K3PuP2S8 (P21/c): theory against experiment

Volume
- calculated, r2SCAN+rVV10: 25.33 Å³/atom
- experiment: 26.30 Å³/atom (diffraction)